Simulation summary

- AgSbS2 in P2/c, (001) surface, 16.2 Å film: PET-OMAD-S (machine-learned potential) γ_surf 0.24 J m⁻²
- Ga₂Te₅ in I4/m, No. 87, magnesium on the tellurium site (4-fold site), 1/40 substitution: DFT (LDA) calculated maximum bandgap in the neighbourhood of the Fermi energy 1.051 eV, calculated electronic gap between occupied and empty levels 1.051 eV [experiment: Ga2Te5 (I4/m): smallest direct gap = 1.36 eV (film, optical absorption corrected for scattering)]
- CuCa₂SrF₈ in P1̄, No. 2, neutral interstitial copper, relative to the pure elements, supercell of 36 atoms: PET-OMat-S (machine-learned potential) energy of formation 1.09 eV
- (110)-oriented RhIr₄ surface in I4/m, No. 87, 8.5 Å thick layer: DFT (r2SCAN) γ_surf 3.38 J m⁻²
- (110)-oriented AgAt surface in F4̄3m, No. 216, 7.0 Å thick layer: HLE17 CBM depth below vacuum 4.69 eV
- Pd₂Nb in Immm, No. 71, zinc on the palladium site, 1/18 substitution: r2SCAN+rVV10 electronic density of states near the Fermi level (within about 0.4 eV) 0.575 states/eV per atom
- nevskite (BiSe), vanadium on the bismuth site (site 1 of 3), 1/18 substitution: HSE06+D3(BJ) (remark: doubtful: it includes the strain energy of another functional's geometry) substitution energy E_sub -1.30 eV
- (001)-oriented Sc₂SbS surface in Pnma, No. 62, 19.6 Å thick layer: SCAN+rVV10 workfunction 2.58 eV
- ordered In₀.₈₇₅Ga₀.₁₂₅Se₀.₆₂₅S₀.₃₇₅ in Pm, No. 6, nanosheet, layer number N = 1: HSE06+D3(BJ) calculated E_gap 2.46 eV
- Ba2Au4Zn3Ga in P-4m2, neutral H interstitial, 30-atom cell, from the pure elements: PET-MAD-S 1.6 (machine-learned potential) energy of formation 0.27 eV
- HfTe in P4/nmm, Mo substituting for Hf, 1 in 16: r2SCAN+SOC (remark: doubtful: it includes the strain energy of another functional's geometry) substitution energy E_sub 1.85 eV
- B8 AlP, titanium on the aluminum site, 1/18 substitution: DFT (r2SCAN) electronic density of states near the Fermi level (within about 0.4 eV) 0.144 states/eV per atom
- normal spinel Al₂MgO₄, tin on the magnesium site, 1/8 substitution: DFT (r2SCAN) (remark: doubtful: two programs disagree under PBEsol) substitution energy E_sub 6.77 eV
- (112̄0)-oriented AuAgK₂Te₂ surface in P6̄m2, No. 187, 9.4 Å thick layer: DFT (r2SCAN) calculated minimum direct band gap 2.175 eV
- Ta₂ScYN₄O₂ in Cm, No. 8: DFT (r2SCAN) (remark: doubtful: it includes the strain energy of another functional's geometry) E_form -2.12 eV atom⁻¹
- Cd₂MgS₃ in Cm, No. 8, zinc on the cadmium site (site 4 of 4), 1/12 substitution: hybrid DFT (HSE06) calculated maximum bandgap in the neighbourhood of the Fermi energy 2.803 eV, calculated electronic gap between occupied and empty levels 2.803 eV
- chalcopyrite CdSiAs₂, germanium on the arsenic site, 1/16 substitution: DFT (r2SCAN) calculated maximum bandgap in the neighbourhood of the Fermi energy 0.672 eV, calculated electronic gap between occupied and empty levels 0.129 eV [experiment: undoped CdSiAs2 (chalcopyrite, I-42d): band gap = 1.55 eV (at Γ)]
- (112̄0)-oriented ZnCd₂Se₃ surface in P3m1, No. 156, 6.3 Å thick layer: MACE-MPA-0 (machine-learned potential) γ_surf 0.27 J m⁻²
- SnTe₃ in P4/nmm, No. 129: PBEsol+D3 electronic density of states near the Fermi level (within about 0.2 eV) 0.458 states/eV per atom
- Ba2MgSn6 in P-3m1: DFT-PBEsol volume 29.2 Å³ per atom
- Al5P3As2 in C2, (100) surface, 4.4 Å film: HLE17 workfunction 5.73 eV
- TaNb6Mo2 in C2/m, (100) surface, 9.7 Å film: DFT-PBEsol γ_surf 3.10 J m⁻²
- FeIr2Ni in I-4m2: DFT-PBEsol magnetic moment 0.63 μB per atom
- NiCoScGe₂ in I4̄m2, No. 119, neutral carbon at an interstitial site, simulation box of 25 atoms: DFT (r2SCAN) largest atomic shift in the host crystal 0.240 Å